Simulation summary

Within r2SCAN meta-GGA, Ag (space group Im-3m) (+3.6% uniaxial strain along [001]) is found to have a density of 10.32 g/cm3, an average nearest-neighbor distance ⟨d_NN⟩ of 2.827 angstrom, a shortest Ag nearest-neighbour distance of 2.827 angstrom, a longest Ag–neighbour distance in the first coordination sphere of 2.827 angstrom and a mean transverse strain ε_trans of -2.001 %. Measurements on unstrained Ag (phase not stated) find a density of 10.5 g/cm³ (293 K, cubic).

AlAs2In4P3 (space group I-4m2) was studied in r2SCAN meta-GGA, where its density equals 4.722 g/cm3, its average nearest-neighbor distance ⟨d_NN⟩ equals 2.533 angstrom, its cell parameter a equals 4.173 angstrom, its length of lattice vector c equals 29.44 angstrom and its average As-site bond length (4 nearest neighbors) equals 2.552 angstrom.

Co5TaZn4 (space group P4/mmm) was studied in r2SCAN meta-GGA, where its density equals 9.841 g/cm3, its average nearest-neighbor distance ⟨d_NN⟩ equals 2.521 angstrom, its cell parameter a equals 3.027 angstrom, its length of lattice vector c equals 13.58 angstrom and its average Co-site bond length (12 nearest neighbors) equals 2.647 angstrom.

Within DFT (PBEsol), Co5Fe3 (space group Pmmm) is found to have a density of 8.852 g/cm3, an average nearest-neighbor distance ⟨d_NN⟩ of 2.399 angstrom, a cell parameter a of 2.787 angstrom, a lattice parameter b of 3.945 angstrom, a length of lattice vector c of 7.888 angstrom and an average Fe-site bond length (12 nearest neighbors) of 2.536 angstrom.

Within r2SCAN meta-GGA, Co2PdAl4 (space group Imm2) is found to have a density of 5.984 g/cm3, an average nearest-neighbor distance ⟨d_NN⟩ of 2.461 angstrom, a cell parameter a of 2.824 angstrom, a lattice parameter b of 3.449 angstrom, a length of lattice vector c of 18.93 angstrom and an average Pd-site bond length (12 nearest neighbors) of 2.697 angstrom.

TaW (space group Cmme) was studied in r2SCAN meta-GGA, where its density equals 17.92 g/cm3, its average nearest-neighbor distance ⟨d_NN⟩ equals 2.740 angstrom, its cell parameter a equals 3.227 angstrom, its lattice parameter b equals 4.624 angstrom, its length of lattice vector c equals 9.064 angstrom and its average Ta-site bond length (8 nearest neighbors) equals 2.822 angstrom.

Within rev-vdW-DF2, ClNPd2 (space group P-6m2) is found to have a density of 6.088 g/cm3, an average nearest-neighbor distance ⟨d_NN⟩ of 2.133 angstrom, a cell parameter a of 3.607 angstrom, a length of lattice vector c of 19.05 angstrom and an average Pd-site bond length (first coordination sphere) of 2.066 angstrom.

Within r2SCAN+D3(BJ), Ga2STe2 (space group C2/m) is found to have a density of 4.697 g/cm3, an average nearest-neighbor distance ⟨d_NN⟩ of 2.388 angstrom, a cell parameter a of 15.15 angstrom, a lattice parameter b of 4.057 angstrom, a length of lattice vector c of 11.16 angstrom and an angle β between the conventional lattice vectors a and c of 118.4 °.

GdO12Ti4Y3 (space group Pm) was studied in DFT (PBEsol) (remark: not the ground state), where its density equals 5.929 g/cm3, its average nearest-neighbor distance ⟨d_NN⟩ equals 2.056 angstrom, its cell parameter a equals 5.283 angstrom, its lattice parameter b equals 7.595 angstrom, its length of lattice vector c equals 5.636 angstrom and its angle β between the conventional lattice vectors a and c equals 90.02 °.

Within r2SCAN meta-GGA, AsIn3Sb2 (space group P-3m1) (P3m1 order with 17% unlike pairs) (remark: doubtful: a label or description may not fit the structure that was computed) is found to have a density of 6.931 g/cm3, an average nearest-neighbor distance ⟨d_NN⟩ of 2.943 angstrom, a cell parameter a of 4.168 angstrom and a length of lattice vector c of 21.12 angstrom.

Hf2FeAl (space group P4/mmm) was studied in DFT (PBEsol), where its density equals 10.91 g/cm3, its average nearest-neighbor distance ⟨d_NN⟩ equals 2.747 angstrom, its cell parameter a equals 3.178 angstrom and its average Al-site bond length (12 nearest neighbors) equals 2.988 angstrom.

Within r2SCAN meta-GGA, BiCuOTe (space group P4/nmm) is found to have a density of 8.827 g/cm3, an average nearest-neighbor distance ⟨d_NN⟩ of 2.501 angstrom, a cell parameter a of 4.030 angstrom, a length of lattice vector c of 9.638 angstrom and an average Bi-site bond length (4 nearest neighbors) of 2.355 angstrom. As measured, it has a = 4.035, c = 9.516 Å (polycrystal, X-ray diffraction).